Compound  Space group  System  Theory  Remark  Result  measured
BaPbZr2O6  Pmm2  -  MACE-MPA-0 (machine-learned potential)  -  volume 15.3 Å³ per atom  -
YSc3O6  R3  +1.5% biaxial strain in the (11-20) plane  PET-OMat-S (machine-learned potential)  -  energy relative to the unstrained cell 4.437 meV/atom; mean in-plane stress, positive in tension 3.616 GPa  -
PbSiGe2  P3m1  -2.4% uniaxial strain along [1-100]  PBEsol  doubtful: the k-mesh, or the interpolation on it, may be too coarse  density of states within about 0.2 eV of the Fermi level 0.146 states/eV per atom  -
wurtzite gallium arsenide  P6$_{3}$mc, #186  -  PBE+D3(BJ)  -  shear modulus (Hill average) 41.73 GPa; Young's modulus (Hill average) 103.7 GPa; energy relative to the zinc blende structure 13.00 meV/atom  GaAs (F-43m): shear modulus 46.6 GPa, Young's modulus 117 GPa
niobium titanium nitride (NbTiN$_{2}$)  P$\bar{6}$, #174  -  PBEsol  -  volume 10.8 Å³ per atom  -
SnRuSr$_2$O$_6$  No. 123  -  AM05  -  density of states within about 0.2 eV of the Fermi level 0.455 states/eV per atom; spin polarisation near the Fermi level -10.37 %; largest spin moment on one atom 0.684 μB  -
RuPt intermetallic  R$\bar{3}$m, #166  +0.5% biaxial strain parallel to (0001)  PET-MAD-S 1.6 (machine-learned potential)  -  volume 14.4 Å³ per atom  -
Ge$_{4}$Si$_{2}$Ti$_{2}$W  C2, #5  -  PBEsol  -  volume 14.7 Å³ per atom  -
palladium nickel silicide (PdNi$_{3}$Si$_{4}$)  Pm, #6  +2.4% [001] uniaxial strain, lateral dimensions fixed  PBE  -  density of states within about 0.2 eV of the Fermi level 0.290 states/eV per atom  -
MnCoOS  Cm  -1% uniaxial strain along [010]  PBE  -  largest spin moment on one atom 4.056 μB; energy relative to the unstrained cell 0.394 meV/atom; uniaxial stress, positive in tension -0.933 GPa  -
B3Al5N8  Pm  -  r²SCAN  -  volume 8.7 Å³ per atom  -
barium copper ruthenium arsenide (BaCuRuAs$_{2}$)  I$\bar{4}$m2, #119  -  PBE  -  volume 21.8 Å³ per atom  -
Nb$_{3}$Ta$_{3}$PtAl intermetallic  R3, #146  lattice fixed to that of Nb$_{3}$Mo$_{3}$PtAl  r²SCAN  -  density of states within about 0.2 eV of the Fermi level 1.178 states/eV per atom  -
PbSnSTe  Pmm2  -1% biaxial strain in the (001) plane  LDA  -  energy relative to the unstrained cell 1.800 meV/atom; mean in-plane stress, positive in tension -0.994 GPa  -
magnesium zinc sulfide (MgZn$_{2}$S$_{3}$)  P3m1, #156  -  HSE06@PBE  -  calculated smallest direct gap 3.533 eV  -
MoSeTe  -  two-dimensional structure  PET-OMAD-S (machine-learned potential)  without LO-TO splitting  highest zone-center phonon frequency 324 cm⁻¹  -
wurtzite lithium bromide  P6$_{3}$mc, #186  uniaxial strain ∥ [1$\bar{1}$00]: -3%  PBEsol  -  static dielectric constant 4.7  unstrained LiBr (Fm-3m): static permittivity 13.2 (table mostly at 300 K)
magnesium cadmium mercury sulfide (MgCdHgS$_{3}$)  P3m1, #156  -  LDA  -  mean electron effective mass 0.10 electron masses  -
Mo$_{4}$S$_{4}$SeTe$_{3}$  Cm, #8  -1.6% biaxial strain parallel to (100)  PBE+D3(BJ)  doubtful: the gap is so narrow that the bands may be inverted  hole mass (harmonic mean over directions) 1.217 m_e  -
niobium manganese carbide (NbMnC)  Pnc2, #30  uniaxial strain ∥ [001]: +3.6%  PBEsol  -  lattice constant a 5.047 Å; lattice constant b 4.584 Å; lattice constant c 6.132 Å; density 7.485 g/cm³; mean distance to the nearest neighbour 2.043 Å; shortest distance from C to its first shell of neighbours 2.030 Å  -
MgLaScO4  I4mm  at 8 GPa  PBE  -  volume 12.0 Å³ per atom  -
C$_{3}$GeSi$_{4}$  Cm, #8  uniaxial strain ∥ [001]: +2%  PBEsol  -  volume 12.6 Å³ per atom  -
AlLaO$_{6}$SnTi  F$\bar{4}$3m, #216  uniaxial strain ∥ [111]: +2%  PBE  doubtful: the cell's symmetry or starting geometry may have kept it from a lower structure  mean distance to the nearest neighbour 2.087 Å; shortest distance from Al to its first shell of neighbours 1.921 Å; longest distance from Al to its first shell of neighbours 1.922 Å; mean transverse strain -0.463 %  -
calcite-type scandium borate  -  under 6 GPa  PBE0  -  calculated band gap 7.13 eV  -
GeSi2N4  Pm  +1% uniaxial strain along [100]  GFN1-xTB (tight binding)  -  volume 11.9 Å³ per atom  -
Ba3Ti2SnO9  Cmm2  -  RPBE  -  volume 14.4 Å³ per atom  -
cesium lithium tantalum oxide (CsLiTa$_{2}$O$_{6}$)  P4/mmm, #123  -  LDA  -  calculated smallest direct gap 1.983 eV  -
ordered In$_{0.5}$Ga$_{1.5}$O$_{3}$  Cm, #8  -  PBEsol  -  volume 11.6 Å³ per atom  -
gamma-copper(I) chloride  -  -  r2SCAN+D3(BJ)  -  mean electron effective mass 0.27 electron masses  electron mass 0.43 m_e (experimental value from a literature table)
potassium indium chloride (KIn$_{2}$Cl$_{3}$)  Immm, #71  -  r²SCAN  -  mean electron effective mass 0.53 electron masses  -
barium tantalum titanium oxide (Ba$_{3}$TaTi$_{2}$O$_{9}$)  P4/mmm, #123  -  PBE  -  lattice constant a 4.067 Å; lattice constant c 12.30 Å; density 6.798 g/cm³; mean distance to the nearest neighbour 2.172 Å; shortest distance from Ba to its first shell of neighbours 2.793 Å; longest distance from Ba to its first shell of neighbours 2.993 Å  -
lead tin zirconium oxide (PbSnZr$_{2}$O$_{6}$)  P4/mmm, #123  -  SevenNet-0 (machine-learned potential)  -  formation energy -2.35 eV per atom  -